First-principles data

With SCAN, we obtain for BaCu2HfS4 (barium copper hafnium sulfide) (I222) a calculated band gap of 1.60 eV.

With r2SCAN, we obtain for TiWInC (P-6m2) a calculated band gap of 0.00 eV.

With M06-SX, we obtain for Na2 S2 Se2 Sn1 Zr1 (P2/m) a calculated band gap of 0.43 eV.

Calculations on LaPt2Si2 (lanthanum platinum silicide) (I4/mmm) with HSE06 yield a calculated band gap of 0.00 eV. In the lab, LaPt2Si2 (P4/nmm) shows a band gap of 0 eV (a metal, no gap).

With PBEsol+DMFT, we obtain for intermetallic NbRh3Al2 (P4/mmm) a calculated band gap of 0.00 eV.

With DD-RSH-CAM, we obtain for Ag2 Ba2 F2 Se1 Te1 (P4mm) a calculated band gap of 2.84 eV.

With MS-PBEl, we obtain for As2 In5 P1 Sb2 (C2/m) (shear strain of +6.75% between the [001] and [010] directions) a calculated band gap of 0.00 eV.

With HSE06, we obtain for ilmenite-type LN (+2% (11-20) biaxial strain) a calculated band gap of 5.53 eV. In experiments on unstrained LiNbO3 (R3c), the optical gap is 3.8 eV (single crystal, onset of fundamental absorption, approximate).

Calculations on intermetallic WAl2 (Cmcm) with HSE12s yield a calculated band gap of 0.00 eV.

Calculations on Li4BaAs2 (lithium barium arsenide) (R-3m) with r2SCAN yield a calculated band gap of 1.00 eV.

Calculations on MgHgO2 (R-3m) (-1.2% uniaxial strain along [0001]) with r2SCAN yield a calculated band gap of 2.37 eV.

With r²SCAN+SOC, we obtain for intermetallic ScNi (Pm-3m) a calculated band gap of 0.00 eV.